Simulation summary

We ran PBEsol on the neutral point defect V_Ni (next to 4 Co and 8 Ni) in CoMnNi₆ (P4/mmm) (32-atom cell, chemical potentials of the pure elements) and found that its formation energy is 1.84 eV.
We ran SevenNet-0 (machine-learned potential) on TiMoC (P3m1) and found that its volume is 12.8 Å³/atom.
We ran vdW-DF on Br₂CsI₂K₃ (I4/mmm) and found that its volume is 45.5 Å³/atom.
We ran r2SCAN on the point defect Ga_Ti in Se₄SnTi (P3m1) (1 in every 4 substituted) (remark: doubtful: it includes the strain energy of another functional's geometry) and found that its substitution energy is 3.17 eV.
We ran SevenNet-0+D3(BJ) (machine-learned potential) on MoSSe (C2/m) and found that its volume is 18.9 Å³/atom.
When a neutral Ca vacancy in CaZnF4 (I41/a) (24-atom cell) is calculated with PBE, the net spin moment of the cell is 2 μB and the largest spin moment on one atom is 0.219 μB.
When the point defect Ga_Zn (site 1 of 2) in MgO₃Zn₂ (P3m1) (1 in every 8 substituted) is calculated with r2SCAN, the substitution energy is 0.26 eV.
We ran PBEsol on a neutral Ge interstitial in SnSi6Ge7 (Cm) (42-atom cell, from the pure elements) (remark: doubtful: it includes the strain energy of another functional's geometry) and found that its formation energy is 2.17 eV.
When the AuCuSb(010) surface (Pmm2) (d_slab = 10.5 Å) is calculated with WC (remark: doubtful: it includes the strain energy of another functional's geometry), the surface energy is 0.93 J/m2.
When the point defect Ti_Ta in C15 Cr₂Ta (25% Ti-doped) is calculated with PBEsol, the density of states within about 0.4 eV of the Fermi level is 0.820 states/eV per atom.
When the ordered Ta₀.₅Nb₀.₅C(112̄0) surface (P6̄m2) (d_slab = 3.7 Å) is calculated with PBEsol, the work function is 4.05 eV.
We ran PET-OMat-S (machine-learned potential) on chalcopyrite magnesium germanium diarsenide and found that its volume is 25.6 Å³/atom.
We ran r2SCAN on the GaN₃Sc₂(001) surface (I4/mmm) (d_slab = 19.7 Å) (remark: doubtful: it includes the strain energy of another functional's geometry) and found that its surface energy is 1.07 J/m2.
Measurements on PtTe (R-3m) find a volume of 22.65 Å³/atom (diffraction). When PtTe (R3̄m) is calculated with rev-vdW-DF2, the volume is 23.2 Å³/atom.
When a sheet of HfZr3Se8 (P-3m1) (3 layers) is calculated with PBE+D3(BJ) (remark: doubtful), the cleavage energy is 0.53 J/m2.
We ran rev-vdW-DF2 on Cr2O5 (Pmmn) (remark: doubtful) and found that its formation energy is -1.87 eV/atom.